Simulation summary

With MACE-MPA-0 (machine-learned potential), we obtain for SnAuAgIn (space group I-4m2) a volume of 22 Å3/atom.

With r2SCAN+D3(BJ), we obtain for In4SeS3 (space group Cm) a volume of 27 Å3/atom.

With r2SCAN-L, we obtain for K2NaBi (space group P63/mmc) (-3% biaxial strain in the (0001) plane) a volume of 38 Å3/atom.

Calculations on Ag2InGaTe4 (space group I-4) with rev-vdW-DF2 yield a volume of 33 Å3/atom.

Measurements on ZnHOF (Pnma) find a volume of 9.38 Å³/atom (diffraction). With r²SCAN, we obtain for ZnHOF (space group R3m) (started as Cm) a volume of 10 Å3/atom.

With optB88-vdW, we obtain for Cs2Ag2ZrS3Se (space group P1) a volume of 30 Å3/atom.

Calculations on Ba2LaSbO6 (space group C2/m) with MACE-MPA-0 (machine-learned potential) yield a volume of 17 Å3/atom.

With r2SCAN+D3(BJ), we obtain for carbon bisulfide (space group R-3c) (under an applied pressure of 8 GPa) a volume of 18 Å3/atom.

With HISS, we obtain for Ba2LiMgAu4Zn4 (space group C2/m) a volume of 23 Å3/atom.

In experiments on GeTe (Fm-3m), the volume is 27.16 Å³/atom (diffraction). Calculations on gamma-germanium(II) telluride with r2SCAN+rVV10 (remark: doubtful: a label or description may not fit the structure that was computed) yield a volume of 27 Å3/atom.

With PBEsol, we obtain for NiAuPb2 (space group P-3m1) (biaxial ε_∥ = -3.6%, (10-10) plane) a volume of 21 Å3/atom.

With HSE06, we obtain for Li3InAg2At6 (space group P31m) a volume of 41 Å3/atom.